Simulation summary

| compound | space group | functional | remark | result | lab value |
|---|---|---|---|---|---|
| Sc2NiPtP2 | Pmn21 | r2SCAN meta-GGA | - | magnetic moment 0.00 μ_B/atom | - |
| Na<sub>2</sub>PtF<sub>4</sub> | P4/mmm, no. 123 | HSE06 hybrid DFT | - | computed E<sub>g</sub> (direct) 3.09 eV; ρ<sub>calc</sub> 5.11 g/cm³; formation energy with respect to competing phases 119 meV per atom | - |
| RbNaHgCl<sub>4</sub> | Ama2, no. 40 | r²SCAN+rVV10 | - | ρ<sub>calc</sub> 3.66 g/cm³; cohesive energy E<sub>c</sub> 2.74 eV atom⁻¹ | - |
| HoAgSe<sub>2</sub> | P2<sub>1</sub>2<sub>1</sub>2<sub>1</sub>, no. 19 | HSE06 hybrid DFT | 4f levels left out | computed E<sub>g</sub> (direct) 1.99 eV | - |
| HfTaIr<sub>4</sub>B<sub>4</sub> | P1, no. 1 | r2SCAN meta-GGA | - | E<sub>form</sub> -0.64 eV atom⁻¹ | - |
| Hf<sub>2</sub>GeO<sub>6</sub> | C2/c, no. 15 | r2SCAN meta-GGA | - | computed E<sub>g</sub> (direct) 5.08 eV | - |
| Ra<sub>2</sub>PbO<sub>4</sub> | Pnma, no. 62 | r2SCAN meta-GGA | - | computed E<sub>g</sub> (direct) 2.09 eV | - |
| KFe<sub>2</sub>SbO<sub>5</sub> | P3, no. 143 | r²SCAN+U | - | mean atomic volume 15.4 Å³ per atom | - |
| Ta<sub>2</sub>Co<sub>2</sub>NiSi | C2/m, no. 12 | r2SCAN meta-GGA | - | incompressibility 248 GPa | - |
| Hg2ScAlF6 | Fm-3m | r2SCAN meta-GGA | - | magnetic moment 0.00 μ_B/atom | - |
| Be<sub>3</sub>Sb<sub>2</sub> | P4<sub>2</sub>/nmc, no. 137 | r²SCAN+rVV10 | - | ρ<sub>calc</sub> 4.77 g/cm³; formation energy with respect to competing phases 240 meV per atom; cohesive energy E<sub>c</sub> 3.21 eV atom⁻¹ | - |
| MoCl3 | P63/mcm | r²SCANh | - | mean atomic volume 27.0 Å³ per atom | MoCl3 (C2/c): volume = 22.32 Å³/atom (diffraction) |